First-principles data

triclinic LiVO2 (#2) | r2SCAN+U | computed bandgap: 0.67 eV
hexagonal ScAl3C3 (#194) | PBE | bulk modulus B: 166 GPa
Cs2KRhF6 (Fm-3m) | DD-r2SCANH with spin-orbit coupling | computed bandgap: 7.89 eV
Pd2InGa (P21) | r2SCAN | cell volume per atom: 16.4 Å³/atom
monoclinic Hf2NiP (#11) | r2SCAN | computed bandgap: 0.00 eV
hexagonal Nb2VCo (#187) | r2SCAN | cell volume per atom: 15.2 Å³/atom
tetragonal SrPdSnGe2 (#107) | r2SCAN | cell volume per atom: 22.6 Å³/atom
tetragonal YCo9Si4 (#140) | r2SCAN (remark: the magnetic order is undecided) | net spin moment: 0.72 μB per atom; vs observed: saturation moment per atom 0.1143 μB (polycrystal, 2 K, magnetisation)
β-TaON (P21/c) | PBE | theoretical density: 10.75 g/cm^3 | formation energy with respect to competing phases: -18 meV atom⁻¹ | cohesive energy: 7.42 eV atom⁻¹
hexagonal Na4Al3Ti3O12Cl (#173) | r2SCAN | computed bandgap: 5.18 eV
orthorhombic Re3SiAs6 (#42) | r2SCAN+rVV10 | cell volume per atom: 16.4 Å³/atom
anti-CdI2-type Ti2O | PBE | E_form: -1.80 eV atom⁻¹